[PBE] Nb2FeP3 (R-3c): maximum atomic magnetic moment μ_max = 1.97 μB, magnetisation μ_0M = 0.00 T, magnitude of the spin polarisation P at the Fermi energy = 0.0 %, FM stabilisation energy against the most favourable competing order = -7 meV per magnetic atom
[r²SCAN] NiAs-type MoN: mass per unit volume = 9.09 g/cm3, atomisation energy per atom = 5.43 eV atom⁻¹, DOS at E_F = 0.854 per eV per atom; vs experiment: MoN (hexagonal): density 9.2 g/cm³ (298 K)
[PBE0] InF3 (R-3c): atomic volume = 16.4 Å³ per atom; vs experiment: volume 15.19 Å³/atom (diffraction)
[r²SCAN] LiLuTe2 (P-3m1): atomic volume = 27.8 Å³ per atom
[r²SCAN] Lu5Pd2Sb (I4/mcm): mass per unit volume = 10.59 g/cm3, decomposition energy (negative if stable) = -15 meV atom⁻¹, atomisation energy per atom = 4.86 eV atom⁻¹, DOS at E_F = 0.44 per eV per atom
[a fit to the RPA's screening (on r2SCAN's bands)] SrSnSe2 (Pmm2): inverse range of the dielectric screening = 1.15 Å⁻¹
[r²SCAN] Gd4Mg2Pd3 (Cmmm): mass per unit volume = 7.44 g/cm3, decomposition energy (negative if stable) = 34 meV atom⁻¹, atomisation energy per atom = 4.13 eV atom⁻¹, DOS at E_F = 0.70 per eV per atom
[r²SCAN] VCr2B2 (Cmmm): modulus of rigidity = 227 GPa, Young's modulus of elasticity = 546 GPa
[HSE06] ZrPtGe (Pnma): ΔE_f = -1.17 eV atom⁻¹
[r²SCAN] MgBeH4 (I41/amd): ΔE_f = -0.17 eV atom⁻¹
[r2SCAN+rVV10] alpha-Li3BO3: modulus of rigidity = 45.6 GPa, Young's modulus of elasticity = 116 GPa
[r²SCAN] TlThF5 (P21/m): mass per unit volume = 7.38 g/cm3, atomisation energy per atom = 5.48 eV atom⁻¹
[r2SCAN+U] Sr3Fe3W2O12 (C2): magnetic moment per atom = 0.00 μB per atom
[r2SCAN+D4] (SBr2)(POBr3) (P21/m): ΔE_f = -0.48 eV atom⁻¹
[r2SCAN0] LiSrF3 (R-3c): ΔE_f = -3.85 eV atom⁻¹
[PBE] HfCo3Si2 (P6/mmm): magnetic moment per atom = 0.00 μB per atom
[r²SCAN] WReCo2Si2 (Cmc21): atomic volume = 11.8 Å³ per atom
[r²SCAN] Rb2Li4UO6 (P1), no spin: mass per unit volume = 4.71 g/cm3, atomisation energy per atom = 4.70 eV atom⁻¹
[r²SCAN] Mn2V3O8 (R-3): atomic volume = 11.3 Å³ per atom
[r²SCAN] beta-SO3 (P21/c): magnetic moment per atom = 0.00 μB per atom
[r2SCAN+rVV10] NaCd2InTe4 (I-4): ΔE_f = -0.59 eV atom⁻¹
[r2SCAN+U] Li2FeF4 (P41) (remark: the magnetic order is undecided): magnetic moment per atom = 0.57 μB per atom
[r2SCAN+U] Ba2FeTcO6 (P4/mmm): atomic volume = 13.0 Å³ per atom
[r²SCAN] CoNiH2 (P4/mmm): ΔE_f = 0.07 eV atom⁻¹
[PBE] Cs3AcCl6 (R-3c): mass per unit volume = 3.08 g/cm3, decomposition energy (negative if stable) = 16 meV atom⁻¹, atomisation energy per atom = 3.68 eV atom⁻¹
[HSE06 under pressure (with r2SCAN+rVV10's cells and pressures)] Cs2PtI2Cl4 (I4/mmm): dE_g/d ln V of the lowest direct gap (HSE06) = 3.64 eV
[PBE] Gd2MgMnO6 (P21/c): ΔE_f = -2.83 eV atom⁻¹
[r2SCAN+D3] hexagonal BaZrSe3 (P63/mmc): atomic volume = 28.3 Å³ per atom
[HSE06] CaMn2O4 (Fddd): calculated bandgap energy = 3.72 eV
[r²SCAN] ordered Ga0.5Al0.5SiO3 (Fmm2): ΔE_f = -2.71 eV atom⁻¹
[HSE06] TeO2 (Pca21): magnetic moment per atom = 0.00 μB per atom
[r²SCAN] Fe2HfN3 (R3m): atomic volume = 11.3 Å³ per atom